Calculated properties

r2SCAN gives Cs2HgTe in Fm-3m an enthalpy of formation of -0.93 eV per atom. r2SCANh predicts that silver niobate in Pbcm has a theoretical E_gap of 2.97 eV. Experimentally, AgNbO3 (Pbcm) has a band gap of 2.8 eV (polycrystal, UV-vis absorption). r2SCAN+rVV10 predicts that PrThAsSe in R3m has a bulk modulus K of 87 GPa. r2SCAN gives mercury chromium selenide in Fd-3m an enthalpy of formation of -0.70 eV per atom. r2SCAN+rVV10 gives CsReBr2Cl2 in C2/c a largest site-resolved magnetic moment of 2.33 μ_B, a volume magnetization μ0M of 0.00 T and a FM stabilisation energy against the most favourable competing order of -96.5 meV per magnetic atom. HSE06 predicts that NaMn4O8 in P42/m has a magnetic moment of 0.00 μB per atom. r2SCAN+U gives sodium tetrafluoroferrate in P21212 an enthalpy of formation of -2.76 eV per atom. r2SCAN predicts that Rb2As4O7 in C2 has an enthalpy of formation of -1.49 eV per atom. PBE predicts that CuNiS4 in P21/c has a density of 4.43 g/cc, an E_hull (compound itself excluded from the hull) of 44 meV atom⁻¹, an E_coh of 3.60 eV per atom and a density of states at the Fermi level of 0.53 per eV per atom. LDA gives LaY2Ge6 in P-4m2 (compare: mixture) a volume in the local-density approximation of 20.70 Å3/atom and a LDA formation energy of -0.709 eV per atom. HSE06 predicts that barium carbonate in Fm-3m has an enthalpy of formation of -2.17 eV per atom. As measured, BaCO3 (witherite, Pnma) has a formation enthalpy of -1216.3 kJ/mol (298 K). r2SCAN+D4 predicts that C2N2Cl4 in P-1 has a density of 2.01 g/cc and an E_hull (compound itself excluded from the hull) of 221 meV atom⁻¹. r2SCAN gives Pb3ZrTi2O9 in Pmm2 a density of 7.75 g/cc, an E_hull (compound itself excluded from the hull) of 23 meV atom⁻¹ and an E_coh of 5.86 eV per atom. r2SCAN+U predicts that VWO4 in I41md has a density of 7.57 g/cc and an E_hull (compound itself excluded from the hull) of 22 meV atom⁻¹. HSE06 gives AgCuO2 in C2/m a theoretical Eg^dir of 1.20 eV. HSE06 predicts that BaCa2F6 in P63/mcm has a theoretical Eg^dir of 8.67 eV.